| Formula | Symmetry | System | Theory | Remark | Result | experimental value |
|---|---|---|---|---|---|---|
| C4N6 | Cmce | at 6 GPa | vdW-DF3-opt1 | - | atomic volume 10.5 A^3/atom | C4N6 (Cmce) at ambient pressure: volume = 14.21 Å³/atom (150 K, diffraction) |
| HgAlSI | P3m1 | - | r2SCAN | doubtful: differences from other cells or methods may come from unequal k-meshes, smearings or other settings | direction-averaged optical dielectric constant 4.998 | - |
| Al3Co4W | #139 | using the WRu4Al3 cell parameters | WC | - | electronic DOS in a window of about ±0.2 eV centered on the Fermi energy 0.385 states/eV per atom; DOS spin polarization near EF 63.20 %; largest local spin magnetic moment μ_spin 0.784 Bohr magnetons | - |
| Al2MgSe4 | #121 | biaxial ε∥ = +1.5%, (001) plane | r²SCAN+D3(BJ) | - | lowest zone-centre optic mode frequency (negative when imaginary) 95.55 cm^-1; direction-averaged optical dielectric constant 5.019; static refractive index n(0) averaged over directions 2.240; double refraction (ne − no) -0.080 | - |
| calcium nickel nitride (CaNiN) | #131 | - | r²SCAN+rVV10 | - | electronic DOS in a window of about ±0.2 eV centered on the Fermi energy 0.444 states/eV per atom; polarization-averaged intraband plasma energy 4.071 eV; intraband plasma frequency ωp (E ∥ ab) 4.951 eV; unscreened plasma frequency along c 0.833 eV; direction-averaged resistivity scaling figure of merit (ρ0λ) 13.95 10⁻¹⁶ Ω m²; basal-plane resistivity scaling figure of merit (ρ0λ) 9.431 10⁻¹⁶ Ω m² | - |
| PZT 50/50 (Pb2ZrTiO6) | #8 | biaxial ε∥ = -4.5%, (010) plane | MACE-MPA-0 (machine-learned potential) | - | E_strain 40.36 meV/atom; avg. in-plane stress (+ = tension) -10.66 GPa | - |
| VSTe | P-6m2 | - | LDA | doubtful: it includes the strain energy of another functional's geometry | E_form -0.58 eV/atom | - |
| Ga3AlAsSb3 | #25 | - | optB88-vdW | - | E_form -0.21 eV/atom | - |
| Ni3PdIn8 | Pm-3m | - | r2SCAN | - | unit-cell edge length a 6.225 Å; mass density 8.268 g cm⁻³; nearest-neighbor distance averaged over all atoms 2.685 Å | - |
| InRu2Cr | #166 | - | MACE-MPA-0 (machine-learned potential) | not the ground state | E_form 0.13 eV/atom | - |
| Zn4HgSeTe4 | #8 | biaxial ε∥ = +0.75%, (001) plane | HSE06 | without LO-TO splitting | highest phonon wavenumber at q = 0 (without LO–TO splitting) 202 cm^-1 | - |
| MgSc3Co2 | P4/mmm | - | PET-OMat-S (machine-learned potential) | - | bulk modulus B 71 GPa | - |
| MoVTaS6 | #156 | - | r²SCAN+D3(BJ) | doubtful | arithmetic mean of the Voigt and Reuss shear moduli 35.31 GPa; Hill Young's modulus EH 87.23 GPa; elastic stiffness coefficient c11 206.1 GPa; elastic stiffness coefficient c12 60.88 GPa; elastic stiffness coefficient c13 10.43 GPa; elastic stiffness coefficient c33 49.75 GPa | - |
| CuAuSc2Ge2 | #156 | - | PBEsol | - | mass density 8.023 g cm⁻³; nearest-neighbor distance averaged over all atoms 2.601 Å; unit-cell edge length a 4.223 Å; unit-cell edge length c 6.642 Å; mean bond length between the Sc site and its 14 nearest neighbours 3.014 Å | - |
| BaZnSi | P-6m2 | - | HSE06 | - | electronic DOS in a window of about ±0.2 eV centered on the Fermi energy 0.248 states/eV per atom; average vF 1.860 10⁵ m/s; arithmetic mean of the Voigt and Reuss shear moduli 34.15 GPa; Hill Young's modulus EH 82.14 GPa; elastic stiffness coefficient c11 104.7 GPa; elastic stiffness coefficient c12 25.56 GPa | - |
| Pt4Ti3 | #139 | +1.6% axial strain in the [100] direction | PET-MAD-S 1.6 (machine-learned potential) | - | atomic volume 16.0 A^3/atom | - |
| Au2Ta | #194 | - | optPBE-vdW | - | E_form 0.12 eV/atom | - |
| TiCuNi2 | #139 | - | r2SCAN | - | E_form -0.34 eV/atom | - |
| Ca2K2PAs | #99 | - | MACE-MPA-0+D3(BJ) (machine-learned potential) | - | elastic stiffness coefficient c44 6.93 GPa; ν_VRH 0.318; isotropic aggregate VP 4.313 km s⁻¹; polycrystalline transverse sound velocity 2.227 km s⁻¹; ΘD (elastic) 238.1 K | - |
| Si7C | #121 | under 10 GPa | vdW-DF2 | - | calculated lowest direct bandgap 0.729 eV | - |
| AgLiZr | #129 | - | HSE06 | - | calculated energy gap 0.00 eV | - |
| barium orthogermanate (Ba2GeO4) | #139 | - | RS-DDH | - | calculated lowest direct bandgap 5.231 eV | - |
| Al2GaB2P5 | Cm | +4.5% uniaxial strain along [010] | PBEsol | without LO-TO splitting | highest phonon wavenumber at q = 0 (without LO–TO splitting) 689 cm^-1 | - |
| BiInRb2Cl6 | #146 | - | r2SCAN | - | directional harmonic mean hole mass ⟨1/mh*⟩⁻¹ 0.348 m_e | - |
| Bi3CuO6 | #10 | - | r²SCAN-L | - | E_form -1.15 eV/atom | - |
| CaZnAgIn | F-43m | on the lattice of CaAuAgIn | HSE06 | - | calculated energy gap 0.00 eV | - |
| Mo5NbTi2 | #12 | - | OFR2 | - | atomic volume 15.7 A^3/atom | - |
| barium titanate (BaTiO3) | #148 | - | SOGGA | - | static εr 17.2 | BaTiO3 (P4mm): static permittivity = 1200 (at 1 MHz) |
| GaNiIrBa | #160 | - | PBEsol | - | bulk modulus B 75 GPa | - |
| ZrMnCu2Se4 | #42 | - | HISS | - | calculated energy gap 2.60 eV | - |
| manganese thiochromite (MnCr2S4) | #2 | - | LDA | - | net spin moment 0.00 μB per atom | MnCr2S4 (spinel, Fd-3m): saturation moment per atom = 0.171 μB (1.5 K, extrapolated to zero field, magnetization) |
| Ta6AgAu3 | Amm2 | - | optB88-vdW | doubtful: it includes the strain energy of another functional's geometry | energy of mixing ΔE_mix (reference states: Ta3Au2 and Ta3Ag2, both in space group I4/mmm) -5.277 meV/atom | - |